1. Sr₃CaB₈O₁₆ (space group P1, #1): r2SCAN meta-GGA magnetization M 0.00 μB/atom
2. BaLaCuSe₃ (space group Cmcm, #63): HSE06 hybrid DFT ΔHf -1.86 eV per atom
3. manganese selenophosphate (MnPSe₃) (space group R-3, #148): r²SCAN+rVV10 maximum atomic magnetic moment μ_max 4.39 μB, μ0M 0.00 T, E(lowest non-FM order) − E(FM) -45 meV per magnetic atom; vs lab value: ordered moment = 3.6 μB (for Mn, 1.5 K, neutron powder diffraction)
4. Mg₂NBr (space group P-3m1, #164): r2SCAN meta-GGA magnetization M 0.00 μB/atom
5. Sr2SbAs (space group P31m): r2SCAN meta-GGA cell volume per atom 34.2 Å³ per atom
6. CsCuMoSe4 (space group I-4): HSE06 hybrid DFT calculated direct band gap 2.00 eV
7. ZrNb₂NiB₄ (space group Pmmm, #47): r2SCAN meta-GGA ΔHf -0.77 eV per atom
8. LiLu2SbO6 (space group R3): HSE06 hybrid DFT calculated energy band gap 5.34 eV
9. Pb₂BiVO₆ (space group P2₁/c, #14): HSE06 hybrid DFT calculated direct band gap 3.79 eV
10. Na3OCl (space group Pm-3m): HSE06 hybrid DFT magnetization M 0.00 μB/atom
11. CrFeAs₂ (space group P2₁/m, #11): r2SCAN meta-GGA ΔHf -0.20 eV per atom
12. ZnMn₂Se₄ (space group Fd-3m, #227), transition: Curie: PBE linear response, Monte Carlo Curie temperature from linear response 267 K
13. MgMn₂ZnGe₂ (space group P4mm, #99): r2SCAN meta-GGA ΔHf -0.17 eV per atom
14. Li₄CrSe₂Br₃ (space group P-3m1, #164): r²SCAN+rVV10 (remark: the magnetic order is undecided) maximum atomic magnetic moment μ_max 2.96 μB, μ0M 0.18 T, E(lowest non-FM order) − E(FM) 0.0 meV per magnetic atom
15. Rb₃Co₃F₁₄ (space group P-1, #2): r²SCAN+U ΔHf -2.33 eV per atom
16. orthorhombic strontium difluoride: a Pourbaix diagram (r²SCAN, with tabulated energies of ions and oxides) highest proportion of atoms, excluding oxygen and hydrogen, that pass into solution or the gas phase between pH 5 and 9 and between 0.6 and 1 V 100 %, volume ratio of oxygen-containing solid products to the parent phase at its least stable point within pH 5 to 9 and 0.6 to 1 V 0.0, max. ΔG_pbx (pH 5 to 9, 0.6 to 1 V) 0.21 eV per atom, log10(max. solubility in mol/kg) within the Pourbaix window of pH 5–9 and 0.6 to 1 V -2.5
17. La₅Ni₂Sn (space group Cmcm, #63): r2SCAN meta-GGA ΔHf -0.35 eV per atom
18. dysprosium oxysulfide (Dy₂O₂S) (space group P-3m1, #164): r²SCAN+rVV10 (remark: 4f moments left out) magnetization M 0.00 μB/atom
19. Hf3TiO8 (space group P-43m): r²SCANh magnetization M 0.00 μB/atom
20. W2CoNiSi2 (space group C2/m): r2SCAN meta-GGA mass per unit volume 12.42 g cm⁻³, decomposition energy (negative if stable) 33 meV atom⁻¹, cohesive energy 6.14 eV per atom, DOS at the Fermi level 0.49 per eV per atom
21. BaCu₅Sb₃ (space group Cmcm, #63): r2SCAN meta-GGA cell volume per atom 20.3 Å³ per atom
22. KAgO (space group P4₂/mmc, #131): HSE06 hybrid DFT calculated direct band gap 3.50 eV
23. LiLuF4 (space group I41/a): r²SCAN0 magnetization M 0.00 μB/atom
24. Rh3CdPb2 (space group P6/mmm): r2SCAN meta-GGA cell volume per atom 20.5 Å³ per atom
25. RbYSe₂ (space group P6₃/mmc, #194): HSE06 hybrid DFT calculated energy band gap 2.92 eV
26. caesium difluorophosphate (CsPO₂F₂) (space group Pnma, #62): r²SCAN0 cell volume per atom 19.0 Å³ per atom; vs lab value: volume = 19.26 Å³/atom (diffraction)
27. K₂HgPb₄ (space group I-42m, #121): HSE06 hybrid DFT calculated direct band gap 0.78 eV
28. Na5Mn5P4N (space group P-1): r2SCAN meta-GGA magnetization M 0.00 μB/atom
29. TaNbO₄I₂ (space group P2₁/m, #11): r2SCAN meta-GGA mass per unit volume 6.20 g cm⁻³
30. NiRu2B2 (space group P4/mbm): r2SCAN meta-GGA cell volume per atom 9.6 Å³ per atom
31. CsCu₂GaSe₃ (space group Ama2, #40): HSE06 hybrid DFT calculated direct band gap 0.68 eV
32. Ag₂BaS₂ (space group P-3m1, #164): r²SCAN+rVV10 mass per unit volume 5.86 g cm⁻³, decomposition energy (negative if stable) 10 meV atom⁻¹, cohesive energy 4.00 eV per atom